Within r2SCANh, Be₄SnSSe₄ (space group No. 44) is found to have a theoretical minimum direct band gap of 1.505 eV. Within DFT-LDA, SnSi₂O₆ (space group No. 21) is found to have a theoretical minimum direct band gap of 3.378 eV. PtNa₂C₂ (space group No. 164) was studied in HSE06@PBE, where its theoretical minimum direct band gap equals 1.103 eV. PbCs₂GeI₆ (space group No. 123) was studied in HSE03, where its theoretical minimum direct band gap equals 1.242 eV. AlGa₂InO₆ (space group No. 146) (uniaxial [11̄00] strain of -2.25%, laterally clamped) was studied in HSE06@PBE, where its theoretical minimum direct band gap equals 5.001 eV. antifluorite Be₂C (+1.5% [110] uniaxial strain) was studied in GW (G₀W₀@PBE), where its theoretical minimum direct band gap equals 5.080 eV. zincblende ZnO was studied in DFT-LDA, where its theoretical minimum direct band gap equals 0.686 eV. When it is measured, the band gap is 3.27 eV (zinc blende). Within DFT (r2SCAN), orthorhombic Sb2Se3 (space group Pnma) is found to have a theoretical minimum direct band gap of 1.113 eV. As measured, it has a smallest direct gap of 1.22 eV. Within HSEsol, a sheet of GeSn2S3Se3 is found to have a theoretical minimum direct band gap of 1.870 eV. Cd₂SeTe (space group No. 31) (+2.25% shear deformation between [001] and [100]) was studied in GLLB-SC, where its theoretical minimum direct band gap equals 0.972 eV. Within hybrid DFT (HSE06), BAlAs₂ (space group No. 156) (remark: doubtful: the step to a band edge, which was taken from another method's bands, may not hold here) is found to have a theoretical minimum direct band gap of 1.057 eV. SnGe₃Si₂N₈ (space group No. 6) was studied in HSE06@PBE, where its theoretical minimum direct band gap equals 3.602 eV. Ge₂COS (space group No. 9) (-1.5% equibiaxial strain in (001)) was studied in PBE0@PBE, where its theoretical minimum direct band gap equals 3.385 eV. Within PBE0@PBE, Nb₂PbO₆ (space group No. 146) (+1% equibiaxial strain in (0001)) is found to have a theoretical minimum direct band gap of 5.208 eV. Within LDA (VWN), a sheet of MoSe2 is found to have a theoretical minimum direct band gap of 1.585 eV. ZnBaPF (space group No. 129) was studied in GW (G₀W₀@PBEsol), where its theoretical minimum direct band gap equals 1.187 eV. AlGaO₃ (space group No. 8) (-3% biaxial strain in (010), no Poisson relaxation) was studied in HSE06@PBE, where its theoretical minimum direct band gap equals 5.345 eV. As measured, AlGaO3 (alloy, R-3c) has a band gap of 6.45 eV (film, XPS energy-loss onset). ZrSiO4 (space group F-43m) (-0.5% biaxial strain in the (110) plane) was studied in DFT (r2SCAN), where its theoretical minimum direct band gap equals 5.440 eV. Within GW (G₀W₀@PBE), cubic perovskite TiBaO₃ is found to have a theoretical minimum direct band gap of 3.147 eV. In experiments on it, the band gap is 3.41 eV (thermal gap from high-temperature equilibrium conductivity (above 600 C), conductivity minimum vs PO2). Cu₈O₃S (space group No. 111) (+2% [110] uniaxial strain) was studied in DFT (r2SCAN), where its theoretical minimum direct band gap equals 0.901 eV. ScGe₂SbS₅ (space group No. 156) was studied in r2SCANh, where its theoretical minimum direct band gap equals 1.251 eV. 2H-InCuO₂ was studied in hybrid DFT (HSE06), where its theoretical minimum direct band gap equals 2.428 eV. Within DFT (PBEsol), Ga₃CaSr₂Ge₃H₃ (space group No. 146) is found to have a theoretical minimum direct band gap of 0.571 eV. Within DFT (PBEsol), HgF2 (space group Fm-3m) (at 2.5 GPa) is found to have a theoretical minimum direct band gap of 0.793 eV. Within PBE0, Sn₃SeTe₂ (space group No. 164) (remark: doubtful: the step to a band edge, which was taken from another method's bands, may not hold here) is found to have a theoretical minimum direct band gap of 0.285 eV. Al₃Ga₂CuO₈ (space group No. 1) (with the lattice vectors of CuIn₂Al₃O₈) was studied in DFT (PBE), where its theoretical minimum direct band gap equals 0.935 eV. Within HSE06@PBE, Zn₃MgTe₄ (space group No. 121) is found to have a theoretical minimum direct band gap of 2.340 eV. Experimentally, Zn3MgTe4 (alloy, F-43m) has a band gap of 2.4 eV (UV-vis-NIR transmittance). A sheet of BiScSeTe2 (+1.2% uniaxial strain along a shortest lattice vector) was studied in HSEsol, where its theoretical minimum direct band gap equals 1.414 eV. Within GW (G₀W₀@PBE), WMoSe2Te2 (space group P3m1) (-1.6% uniaxial strain along [1-100]) (remark: doubtful) is found to have a theoretical minimum direct band gap of 1.738 eV. Within LAK, perovskite MgGeO3 (space group Pnma) is found to have a theoretical minimum direct band gap of 4.057 eV. In the lab, MgGeO3 (Pbca) shows an optical gap of 5.68 eV (polycrystal, 295 K, diffuse reflectance). Within AM05, In2GaBAs4 (space group I-4) (+2% biaxial strain in the (100) plane) is found to have a theoretical minimum direct band gap of 0.346 eV. Within DFT (PBE), Hf₂SrBaO₆ (space group No. 123) (-2% [010] uniaxial strain) is found to have a theoretical minimum direct band gap of 3.739 eV.